[r2SCAN+D3(BJ)] C5H5NO3 (Pnma), at 1 GPa: unit-cell edge length a = 7.145 Å, length of lattice vector b = 5.936 Å, lattice parameter c = 11.87 Å, crystallographic density D_x = 1.677 g/cm3, nearest-neighbor distance averaged over all atoms = 1.164 Å, min. C–1NN distance = 1.081 Å [lab value: C5H5NO3 (Pnma): a = 7.254, b = 6.47, c = 12.273 Å (293 K, diffraction, on the paper's own axes)]
[HSE06 hybrid DFT] Mg4SSe2Te (I-42m): calculated direct gap E_g,dir = 3.377 eV
[r2SCAN meta-GGA] dicobalt silicide (Co2Si) (P63/mmc): E_form = -0.23 eV atom⁻¹ [lab value: Co2Si (Pnma): formation enthalpy -28 kcal/mol (298 K)]
[OFR2] LaCu3Sb2 (P-3m1): electronic DOS in a window of about ±0.2 eV centered on the Fermi energy = 0.106 states/eV per atom